{"formula": "Y2NiPtGa4Al8", "sg": "I4/mmm, no. 139", "xc": "r2SCAN", "density [g/cm³]": 5.452, "mean distance to the nearest neighbour [Å]": 2.517, "lattice constant a [Å]": 5.855, "lattice constant c [Å]": 16.46, "mean distance from the Ni site to its 8 nearest neighbours [Å]": 2.430}
{"formula": "CuAl5", "sg": "P-3m1, no. 164", "xc": "r2SCAN", "density [g/cm³]": 3.648, "mean distance to the nearest neighbour [Å]": 2.693, "lattice constant a [Å]": 2.806, "lattice constant c [Å]": 13.25, "mean distance from the Cu site to its 6 nearest neighbours [Å]": 2.580}
{"formula": "FeSnPb", "sg": "Ima2", "xc": "PBEsol", "density [g/cm³]": 10.75, "mean distance to the nearest neighbour [Å]": 2.759, "lattice constant a [Å]": 5.356, "lattice constant b [Å]": 6.642, "lattice constant c [Å]": 6.632, "mean distance from the Fe site to its 10 nearest neighbours [Å]": 2.794}
{"formula": "ordered Mo0.5W0.5Ge2", "sg": "F222, no. 22", "xc": "r2SCAN", "density [g/cm³]": 10.43, "mean distance to the nearest neighbour [Å]": 2.635, "lattice constant a [Å]": 4.784, "lattice constant b [Å]": 8.442, "lattice constant c [Å]": 8.991, "mean distance from the W site to its 10 nearest neighbours [Å]": 2.733}
{"formula": "Sr3NiPtO6", "sg": "R-3c", "xc": "PBEsol", "density [g/cm³]": 6.997, "mean distance to the nearest neighbour [Å]": 2.143, "lattice constant a [Å]": 9.478, "lattice constant c [Å]": 11.21, "mean distance from the Ni site to its 4 nearest neighbours [Å]": 2.166, "measured": "a = 9.589, c = 11.2 Å (K4CdCl6-type, hexagonal setting, 300 K, powder X-ray diffraction)"}
{"formula": "Cd3HgS2Te2", "sg": "Pmm2, no. 25", "xc": "PBEsol", "density [g/cm³]": 6.064, "mean distance to the nearest neighbour [Å]": 2.646, "lattice constant a [Å]": 4.390, "lattice constant b [Å]": 4.394, "lattice constant c [Å]": 12.17, "mean distance from the Hg site to its 4 nearest neighbours [Å]": 2.689}
{"formula": "MnFeF6", "sg": "R-3, no. 148", "xc": "PBEsol", "remark": "not the ground state", "density [g/cm³]": 3.408, "mean distance to the nearest neighbour [Å]": 1.881, "lattice constant a [Å]": 5.365, "lattice constant c [Å]": 13.18, "mean distance from the Fe site to its 6 nearest neighbours [Å]": 1.934}
{"formula": "barium iron molybdenum oxide (Ba2FeMoO6)", "sg": "P4/mmm, no. 123", "xc": "r2SCAN", "remark": "doubtful", "density [g/cm³]": 6.567, "mean distance to the nearest neighbour [Å]": 2.141, "lattice constant a [Å]": 5.744, "lattice constant c [Å]": 4.004, "mean distance from the Ba site to its 12 nearest neighbours [Å]": 2.859}
{"formula": "Al6NP3As2", "sg": "Pm", "xc": "r2SCAN", "density [g/cm³]": 3.026, "mean distance to the nearest neighbour [Å]": 2.226, "lattice constant a [Å]": 6.550, "lattice constant b [Å]": 3.792, "lattice constant c [Å]": 9.250, "β of the conventional cell [°]": 90.53}
{"formula": "Sr2CuAuIn4", "sg": "Amm2, no. 38", "xc": "r2SCAN", "density [g/cm³]": 7.377, "mean distance to the nearest neighbour [Å]": 2.888, "lattice constant b [Å]": 4.530, "mean distance from the Cu site to its 9 nearest neighbours [Å]": 2.968}
{"formula": "ordered HfSi0.5Ge1.5", "sg": "C2, no. 5", "xc": "r2SCAN", "density [g/cm³]": 9.745, "mean distance to the nearest neighbour [Å]": 2.684, "lattice constant a [Å]": 5.162, "lattice constant b [Å]": 8.828, "lattice constant c [Å]": 5.194, "β of the conventional cell [°]": 119.7}
{"formula": "PtRhNi", "sg": "P3m1, no. 156", "xc": "r2SCAN", "density [g/cm³]": 14.51, "mean distance to the nearest neighbour [Å]": 2.586, "lattice constant a [Å]": 2.700, "lattice constant c [Å]": 12.93, "mean distance from the Rh site to its 12 nearest neighbours [Å]": 2.659}
{"formula": "Co2AsO6", "sg": "P-31m, no. 162", "xc": "r2SCAN", "density [g/cm³]": 6.232, "mean distance to the nearest neighbour [Å]": 1.863, "lattice constant a [Å]": 4.670, "lattice constant c [Å]": 4.074, "mean distance from the As site to its 6 nearest neighbours [Å]": 1.863}
{"formula": "TiReTe4", "sg": "Pmmn, no. 59", "xc": "rev-vdW-DF2", "density [g/cm³]": 8.097, "mean distance to the nearest neighbour [Å]": 2.720, "lattice constant a [Å]": 3.576, "lattice constant b [Å]": 13.58, "lattice constant c [Å]": 6.288, "mean distance from the Ti site to its 10 nearest neighbours [Å]": 3.077}
{"formula": "YTaBi2O8", "sg": "Immm, no. 71", "xc": "r2SCAN", "density [g/cm³]": 7.917, "mean distance to the nearest neighbour [Å]": 2.071, "lattice constant a [Å]": 7.029, "lattice constant b [Å]": 7.155, "lattice constant c [Å]": 13.61}
{"formula": "Cu2InSn", "sg": "Pmc2_1, no. 26", "xc": "r2SCAN", "density [g/cm³]": 8.424, "mean distance to the nearest neighbour [Å]": 2.604, "lattice constant a [Å]": 4.107, "lattice constant b [Å]": 5.241, "lattice constant c [Å]": 6.606, "shortest distance from Sn to another atom [Å]": 2.699}
{"formula": "Cu2BiSbS2Cl4", "sg": "Amm2, no. 38", "xc": "r2SCAN", "density [g/cm³]": 5.023, "mean distance to the nearest neighbour [Å]": 2.461, "lattice constant a [Å]": 8.457, "lattice constant b [Å]": 3.937, "mean distance from the Cl site to its first shell of neighbours [Å]": 2.910}
{"formula": "Sn3Ge", "sg": "I-42d", "xc": "r2SCAN", "density [g/cm³]": 7.011, "mean distance to the nearest neighbour [Å]": 2.889, "lattice constant a [Å]": 8.032, "lattice constant c [Å]": 6.297, "mean distance from the Ge site to its 6 nearest neighbours [Å]": 2.935}
{"formula": "SnSi2O6", "sg": "C222, no. 21", "case": "P2 order with 33% unlike pairs", "xc": "r2SCAN", "density [g/cm³]": 3.151, "mean distance to the nearest neighbour [Å]": 1.682, "lattice constant a [Å]": 5.149, "lattice constant b [Å]": 9.116, "lattice constant c [Å]": 12.17}
{"formula": "AuNi4In", "sg": "Cmmm, no. 65", "xc": "r2SCAN", "density [g/cm³]": 11.59, "mean distance to the nearest neighbour [Å]": 2.490, "lattice constant a [Å]": 3.983, "lattice constant b [Å]": 9.895, "lattice constant c [Å]": 3.974, "mean distance from the Ni site to its 12 nearest neighbours [Å]": 2.633}
{"formula": "indium sesquitelluride (In2Te3)", "sg": "Imm2, no. 44", "xc": "r2SCAN+D3(BJ)", "density [g/cm³]": 5.617, "mean distance to the nearest neighbour [Å]": 2.769, "lattice constant a [Å]": 4.385, "lattice constant b [Å]": 13.20, "lattice constant c [Å]": 6.257, "shortest distance from In to another atom [Å]": 2.732, "measured": "In2Te3 (F-43m): density = 5.798 g/cm³ (X-ray)"}
{"formula": "CuGaSeTe", "sg": "R3m, no. 160", "xc": "rVV10", "density [g/cm³]": 5.550, "mean distance to the nearest neighbour [Å]": 2.504, "lattice constant a [Å]": 4.100, "lattice constant c [Å]": 41.90, "mean distance from the Cu site to its 4 nearest neighbours [Å]": 2.456}
{"formula": "Mn4Co2GaSi", "sg": "P-4m2, no. 115", "xc": "PBEsol", "remark": "doubtful", "density [g/cm³]": 8.228, "mean distance to the nearest neighbour [Å]": 2.411, "lattice constant a [Å]": 3.950, "lattice constant c [Å]": 5.631, "mean distance from the Ga site to its 8 nearest neighbours [Å]": 2.453}
{"formula": "OsN3O3Br", "sg": "P6_3mc, no. 186", "xc": "HSE06+D3", "density [g/cm³]": 3.789, "mean distance to the nearest neighbour [Å]": 1.407, "lattice constant a [Å]": 7.574, "lattice constant c [Å]": 6.355, "mean distance from the Os site to its 3 nearest neighbours [Å]": 1.795}
{"formula": "Hf2Si3N5", "sg": "I4/mmm, no. 139", "xc": "r2SCAN", "density [g/cm³]": 8.302, "mean distance to the nearest neighbour [Å]": 1.887, "lattice constant a [Å]": 2.922, "lattice constant c [Å]": 23.96, "mean distance from the Si site to its 6 nearest neighbours [Å]": 2.022}
{"formula": "ScAuSnS3", "sg": "Cmcm, no. 63", "xc": "r2SCAN", "density [g/cm³]": 5.635, "mean distance to the nearest neighbour [Å]": 2.481, "lattice constant a [Å]": 3.828, "lattice constant b [Å]": 14.03, "lattice constant c [Å]": 10.03, "mean distance from the Sc site to its 6 nearest neighbours [Å]": 2.607}
{"formula": "Nb3Ru5Cu4", "sg": "Pmmm, no. 47", "xc": "r2SCAN", "density [g/cm³]": 10.37, "mean distance to the nearest neighbour [Å]": 2.629, "lattice constant a [Å]": 3.879, "lattice constant b [Å]": 3.984, "lattice constant c [Å]": 10.76, "mean distance from the Cu site to its 12 nearest neighbours [Å]": 2.701}
{"formula": "RbKHgSb", "sg": "P-3m1, no. 164", "xc": "r2SCAN", "density [g/cm³]": 4.789, "mean distance to the nearest neighbour [Å]": 3.436, "lattice constant a [Å]": 5.629, "lattice constant c [Å]": 11.29, "shortest distance from Hg to another atom [Å]": 3.250}
{"formula": "C10H9BrN2O", "sg": "P-1, no. 2", "xc": "HSE06+D3", "density [g/cm³]": 1.764, "mean distance to the nearest neighbour [Å]": 1.180, "lattice constant a [Å]": 5.786, "lattice constant b [Å]": 7.646, "lattice constant c [Å]": 11.52, "mean distance from the Br site to its first shell of neighbours [Å]": 1.888}
{"formula": "PtTaF6", "sg": "Fm-3m", "xc": "r2SCAN", "density [g/cm³]": 5.021, "mean distance to the nearest neighbour [Å]": 1.973, "lattice constant a [Å]": 8.654, "mean distance from the Pt site to its 6 nearest neighbours [Å]": 2.418}
{"formula": "C4N5O3", "sg": "P-1, no. 2", "case": "at 4.5 GPa", "xc": "rVV10", "density [g/cm³]": 2.329, "mean distance to the nearest neighbour [Å]": 1.335, "mean distance from the O site to its 2 nearest neighbours [Å]": 1.385}
{"formula": "Pb3SSe2", "sg": "C2/m, no. 12", "case": "C2/m order", "xc": "HSE06", "density [g/cm³]": 7.906, "mean distance to the nearest neighbour [Å]": 3.020, "lattice constant a [Å]": 7.471, "lattice constant b [Å]": 12.95, "lattice constant c [Å]": 7.476, "β of the conventional cell [°]": 109.5}